{"compound": "CaLaBiZrO6", "space_group": "R3", "method": "HSE06", "formation energy [eV/atom]": -2.9}
{"compound": "NaHCl2", "space_group": "Pnnm", "system": "+1.5% uniaxial strain along [010]", "method": "TASK", "remark": "doubtful", "electron effective mass [m_e]": 2.00}
{"compound": "CrCoPd6", "space_group": "P4/mmm", "method": "LDA", "remark": "not the ground state", "density of states within about 0.2 eV of the Fermi level [states/eV per atom]": 1.911, "spin polarisation near the Fermi level [%]": -9.52, "largest spin moment on one atom [μB]": 2.698}
{"compound": "Nb15Al", "space_group": "Pm-3m", "method": "MACE-MPA-0 (machine-learned potential)", "lowest optical phonon at the zone centre (negative if imaginary) [cm⁻¹]": 97.32}
{"compound": "BaCuAsF", "space_group": "P4/nmm", "method": "PBEsol", "formation energy [eV/atom]": -1.8}
{"compound": "HgZn3S4", "space_group": "P3m1", "method": "r²SCAN", "remark": "doubtful", "static dielectric constant": 11}
{"compound": "SrBi2S4", "space_group": "Cmcm", "method": "HSE06", "onset of strong absorption (10 per μm) [eV]": 2.505, "reflectance at 589 nm [%]": 33.18, "refractive index at 589 nm": 3.713, "extinction coefficient at 589 nm": 0.126, "refractive index at 193 nm": 1.213, "extinction coefficient at 193 nm": 1.575}
{"compound": "orthorhombic perovskite SZO", "space_group": "Pnma", "system": "+1.2% uniaxial strain along [100]", "method": "HSE06", "lattice constant a [Å]": 5.896, "lattice constant b [Å]": 8.173, "lattice constant c [Å]": 5.755, "density [g/cm³]": 5.433, "mean distance to the nearest neighbour [Å]": 2.179, "shortest distance from O to its first shell of neighbours [Å]": 2.090, "experiment": "SrZrO3 (Pnma): a = 5.817, b = 8.205, c = 5.796 Å (quoted experiment, on the paper's own axes); unstrained SrZrO3 (Pnma): density 5.48 g/cm³"}
{"compound": "PtV2SnS8", "space_group": "P2/m", "method": "LDA", "remark": "doubtful: it includes the strain energy of another functional's geometry", "formation energy [eV/atom]": -0.7}
{"compound": "minium (lead(II,IV) oxide)", "system": "-2.4% uniaxial strain along [110]", "method": "r²SCAN", "mean transverse strain [%]": 0.512}
{"compound": "ScAl3BN5", "space_group": "R3m", "method": "r²SCAN", "volume [Å³/atom]": 10}
{"compound": "CsNaBr2", "space_group": "P4/nmm", "system": "-1.5% biaxial strain in the (001) plane", "method": "rev-vdW-DF2", "calculated smallest direct gap [eV]": 3.866}
{"compound": "SnSeO", "space_group": "P3_1", "system": "+1% biaxial strain in the (0001) plane, other dimensions held", "method": "B1WC", "calculated band gap [eV]": 2.0}
{"compound": "TaNiSi3", "space_group": "P2/m", "method": "MACE-MPA-0 (machine-learned potential)", "remark": "doubtful: it relaxed to a cell whose proportions differ from the given one's by over 8%", "formation energy [eV/atom]": -0.2}
{"compound": "Ti2Ag", "space_group": "I4/mmm", "method": "LDA", "density of states within about 0.2 eV of the Fermi level [states/eV per atom]": 0.753, "mean Fermi velocity [10⁵ m/s]": 3.112}
{"compound": "Cs3NaTe4", "space_group": "Immm", "method": "r²SCAN", "volume [Å³/atom]": 50}